Computed values

Formula  Symmetry  System  Method  Remark  Result  lab value
β-ZrNI  -  (0001) in-plane biaxial strain of -1%  PBE+D3(BJ)  -  V/N 20.3 Å³ per atom  -
TaTiC  P-3m1  -  SCAN  -  V/N 13.3 Å³ per atom  -
orthorhombic MgCd2S3  Imm2, orthorhombic  fixed MgCd2Se3 cell  PBEsol  -  electron effective mass m* 0.15 m_e  -
trigonal Ca3SnI8  P3m1, trigonal  (0001) in-plane biaxial strain of +1%  LDA  -  energy difference ΔE with respect to the unstrained lattice 0.873 meV per atom; average in-plane stress (tensile positive) 0.365 GPa  -
orthorhombic SnGeO4  Cmmm, orthorhombic  -  HSE06@PBE  -  theoretical bandgap energy 2.76 eV  -
orthorhombic AlB2N3  Amm2, orthorhombic  -  PBE+D3(BJ)  -  electron effective mass m* 0.73 m_e  -
tetragonal MgZnO2  P-4m2, tetragonal  under +1.8% shear between [110] and [001]  PET-OMat-S (machine-learned potential)  -  energy difference ΔE with respect to the unstrained lattice 0.855 meV per atom; shear stress σ_s 1.253 GPa  -
LuScAl2O6  I-42m  -  MACE-MPA-0 (machine-learned potential)  -  V/N 9.7 Å³ per atom  -
MgAg2CrF7  Imma  -  PBE+U  -  largest atomic spin magnetic moment 2.920 μB  -
orthorhombic W3MoSe8  Imm2, orthorhombic  (010) in-plane biaxial strain of -2.25%  PBE+D3(BJ)  -  longest Se–neighbour distance in the first coordination sphere 2.524 Å; strain perpendicular to the (010) plane 0.910 %  -
rhombohedral Ag2BiPO6  R3, rhombohedral  [0001] axis strained uniaxially by +2.4%  LDA  -  unit-cell edge length a 5.217 Å; c lattice constant 15.46 Å; density 7.542 g/cm^3; average distance from each atom to its closest neighbor 1.869 Å; d_min(Ag–first shell) 2.240 Å; longest Ag–neighbour distance in the first coordination sphere 2.442 Å  -
hexagonal Ti3Co3Ge2Si  P-6, hexagonal  +3.6% strain along [1-100], no Poisson relaxation  LDA  -  electronic DOS in a window of about ±0.2 eV centered on the Fermi energy 0.854 states/eV per atom  -
laffittite (AgHgAsS3)  -  (001) in-plane biaxial strain of -4.5%  PBEsol  -  V/N 20.7 Å³ per atom  unstrained AgHgAsS3 (Cc): volume = 21.86 Å³/atom (diffraction)
Ru2NbN3  P-3m1  -  PBEsol  doubtful  electronic DOS in a window of about ±0.2 eV centered on the Fermi energy 0.330 states/eV per atom  -
trigonal SnSSe  P3m1, trigonal  (0001) in-plane biaxial strain of +1.2%  CHGNet 0.3.0+D3(BJ) (machine-learned potential)  -  energy difference ΔE with respect to the unstrained lattice 1.245 meV per atom; average in-plane stress (tensile positive) 0.644 GPa  -
YAu3  Pm-3m  -  LDA  -  electronic DOS in a window of about ±0.2 eV centered on the Fermi energy 0.533 states/eV per atom; avg. Fermi velocity v_F 6.928 10⁵ m/s  -
monoclinic Na2CuGe2O6  P2_1/c, monoclinic  -  SevenNet-0 (machine-learned potential)  -  V/N 14.9 Å³ per atom  -
P2WO8  Pnnm  -  HSE06@PBE  -  theoretical lowest direct bandgap 3.501 eV  -
orthorhombic Al4PAs2Sb  Pmm2, orthorhombic  (001) in-plane biaxial strain of +3%  PBEsol  -  V/N 24.3 Å³ per atom  -
Na4AgTl3  P-4m2  -  PBEsol  -  minimum optical phonon frequency ω_min at the Γ point (imaginary modes negative) 30.41 cm^-1  -
cubic NaSbF6  Fm-3m, cubic  +1.6% strain along [110], no Poisson relaxation  PBE  -  theoretical lowest direct bandgap 4.961 eV  -
tetragonal PdCo4  I4/mmm, tetragonal  -  MACE-MPA-0 (machine-learned potential)  -  C44 124.3 GPa; Poisson's ratio (Voigt–Reuss–Hill average) 0.292; aggregate compressional wave velocity V_P 5.756 km/s; polycrystalline transverse sound velocity 3.122 km/s; Debye temperature Θ_D from the average sound velocity 454.2 K  -
orthorhombic CaPbSn2O6  Pmm2, orthorhombic  -  PBEsol  doubtful  hole effective mass m_h* harmonically averaged over directions 1.984 m_e  -
tetragonal Pb2ZrTiO6  P4/mmm, tetragonal  -  PBEsol  -  enthalpy of formation -2.42 eV/atom  -